According to SevenNet-0 (machine-learned potential), In4SeS (R-3m) (at 4 GPa) has an average volume per atom of 24.2 Å3/atom.
At the GGA-PBEsol level, Al4Pt2Co (C2/m) shows an average volume per atom of 14.6 Å3/atom.
According to rSCAN, Mg3ZnO4 (Pmmm) (+1% biaxial strain in the (100) plane) has an average volume per atom of 9.5 Å3/atom.
According to r²SCAN, GaAgSe2 (P3m1) has an average volume per atom of 21.9 Å3/atom. Measurements on GaAgSe2 (I-42d) find a volume of 24.26 Å³/atom (diffraction).